We ran DFT (PBEsol) on Li7TaO6 (space group R3, no. 146) (biaxially strained by -2.4% in the (0001) plane) and found that its strain energy is 6.285 meV atom⁻¹ and its direction-averaged in-plane stress σ_ip (positive for tension) is -4.752 GPa.
When Al4N3P (space group Pm) (-1.5% biaxial strain in the (001) plane) is calculated with r2SCAN meta-GGA, the frequency of the lowest Γ-point optical mode (negative values denote imaginary frequencies) is 164.8 cm-1.
We ran HSE06 hybrid DFT on CaO (space group P63mc) and found that its computed minimum vertical band gap is 5.204 eV. In the lab, CaO (Fm-3m) shows a smallest direct gap of 7.08 eV (assigned to Γ though others put the least direct gap at X, at an unstated temperature).
We ran HSEsol on CoMn (space group Pm-3m, no. 221) and found that its computed E_g is 0.00 eV.
We ran GFN1-xTB (tight binding) on B5N4P (space group I-4, no. 82) and found that its volume is 7.0 Å³ per atom.
We ran DFT-LDA on TiIr (space group Pm-3m, no. 221) (remark: doubtful: it includes the strain energy of another functional's geometry) and found that its formation energy from the elements is -0.78 eV atom⁻¹.
When Hg3S2Se (space group P-4m2) is calculated with PET-OMat-S (machine-learned potential), the volume is 28.2 Å³ per atom.
We ran vdW-DF on K3BP2 (space group C2/c) and found that its volume is 30.1 Å³ per atom. Experimentally, it has a volume of 29.20 Å³/atom (diffraction).
When PdTe (space group R3m) is calculated with OFR2, the volume is 22.2 Å³ per atom. In experiments on PdTe (P63/mmc), the volume is 21.17 Å³/atom (diffraction).
When ZrTiNb2N4 (space group Pmmm, no. 47) is calculated with AM05 (remark: doubtful: it includes the strain energy of another functional's geometry), the formation energy from the elements is -1.66 eV atom⁻¹.
When B2Al2NP3 (space group C2, no. 5) is calculated with HSE06 hybrid DFT, the avg. 1NN shell distance (B site) is 1.594 Å.
When CuBC4N4 (space group P-43m) (-1.2% biaxial strain in the (111) plane) is calculated with DFT (PBEsol), the strain energy is 0.737 meV atom⁻¹ and the direction-averaged in-plane stress σ_ip (positive for tension) is -0.613 GPa.
We ran r2SCAN meta-GGA on ordered Al0.5Ga0.5N (space group R3m, no. 160) (biaxially strained by +0.8% in the (0001) plane) and found that its strain perpendicular to the (0001) plane is -0.308 %.
When ZnGa4P4S (space group R3m) (on the lattice of CdGa4P4S) is calculated with r2SCAN meta-GGA, the computed E_g is 1.78 eV.
When GdIr3Pt2 (space group P6/mmm, no. 191) is calculated with TM, the total magnetic moment per atom is 1.15 μB per atom.
When Y3SbBi2 (space group P-3m1, no. 164) is calculated with MACE-MPA-0 (machine-learned potential), the Hill-averaged shear modulus G_H is 31.34 GPa, the modulus of elasticity (Hill average) is 78.65 GPa, the c11 is 92.94 GPa, the c12 is 28.95 GPa, the c13 is 39.05 GPa and the c33 is 81.50 GPa.
When Hf2Zr2S3Se5 (space group P3m1, no. 156) is calculated with r2SCAN+D3(BJ), the volume is 24.3 Å³ per atom.
We ran GFN1-xTB (tight binding) on 1T-TiS2 (+3.6% shear deformation between [1-100] and [11-20]) and found that its frequency of the lowest Γ-point optical mode (negative values denote imaginary frequencies) is 216.7 cm-1.
When Al6NP2As3 (space group P3m1, no. 156) is calculated with HSE06 hybrid DFT, the computed E_g is 0.81 eV.
We ran SevenNet-l3i5 (machine-learned potential) on V3Mo (space group P4/mmm, no. 123) and found that its volume is 14.1 Å³ per atom.
We ran HSE03 on Ni2Ga2Sn (space group P-3m1, no. 164) (biaxially strained by -3% in the (0001) plane) and found that its volume is 14.7 Å³ per atom.
We ran Stillinger-Weber (force field) on ZnHg3SSe2Te (space group Pmm2) and found that its polycrystalline shear wave velocity is 1.646 km s⁻¹ and its Debye temperature Θ_D from the average sound velocity is 183.5 K.
We ran DFT (PBEsol) on KScZr2O6 (space group Imm2, no. 44) (remark: without LO-TO splitting) and found that its maximum zone-center phonon frequency (no LO-TO splitting) is 782 cm-1.
We ran DFT (PBEsol) on Sc3LuO6 (space group P3m1) and found that its reciprocal of the direction-averaged inverse hole effective mass is 0.848 m_0, its c11 is 283.5 GPa, its c12 is 170.2 GPa, its c13 is 123.0 GPa and its c33 is 208.8 GPa.